First-principles data

Nb2WCN2 [P3m1] was studied in SevenNet-0 (machine-learned potential), where its shear modulus (Hill average) equals 119.9 GPa, its Young's modulus (Hill average) equals 313.0 GPa, its elastic constant C11 equals 420.0 GPa, its elastic constant C12 equals 191.8 GPa, its elastic constant C13 equals 164.6 GPa and its elastic constant C33 equals 540.1 GPa.
MnHgSSe [R3m] was studied in LDA (remark: not the ground state; doubtful), where its density of states within about 0.2 eV of the Fermi level equals 0.379 states/eV per atom.
In experiments on LaAlO3 (R-3c), the band gap is 5.6 eV (single crystal, optical measurement). lanthanum aluminum oxide [P3m1] was studied in LDA, where its calculated smallest direct gap equals 2.775 eV.
Experimentally, unstrained WSi2 (I4/mmm) has a volume of 13.48 Å³/atom (diffraction). tetragonal tungsten disilicide [I4/mmm] (uniaxial [100] strain of -0.75%) was studied in WC, where its volume equals 13 Å³ per atom.
InGa2As3 [Cm] (under +4.5% shear between [100] and [010]) was studied in PET-OMAD-S (machine-learned potential), where its energy relative to the unstrained cell equals 4.281 meV/atom and its shear stress equals 1.246 GPa.
Within LDA, Ga2AlAs3 [Imm2] (-2% equibiaxial strain in (001)) is found to have a volume of 22 Å³ per atom.
Experiment gives Ag (Fm-3m) a volume of 17.05 Å³/atom (293 K, diffraction). Within PBE+D3(BJ), face-centered cubic elemental silver is found to have a volume of 17 Å³ per atom.
PtSSe [C2/m] was studied in PBE+D3(BJ), where its volume equals 19 Å³ per atom.
HfOs2 [P63/mmc] was studied in PBE, where its volume equals 17 Å³ per atom.
In experiments on Nb (Im-3m), a = 3.3 Å (body-centred cubic, 300 K, X-ray diffraction) and the density is 8.57 g/cm³ (cubic, 298 K). niobium metal [Im-3m] was studied in LDA, where its lattice constant a equals 3.249 Å, its density equals 8.993 g/cm³ and its mean distance to the nearest neighbour equals 2.814 Å.
Within PET-OMAD-S (machine-learned potential), NaNbS2 [P63/mmc] (+3% biaxial strain in the (10-10) plane, other dimensions held) is found to have an energy relative to the unstrained cell of 16.19 meV/atom and a mean in-plane stress, positive in tension of 4.591 GPa.
PbCdI4 [P3m1] (+1.2% equibiaxial strain in (0001)) was studied in revPBE+D3(BJ), where its calculated smallest direct gap equals 2.216 eV.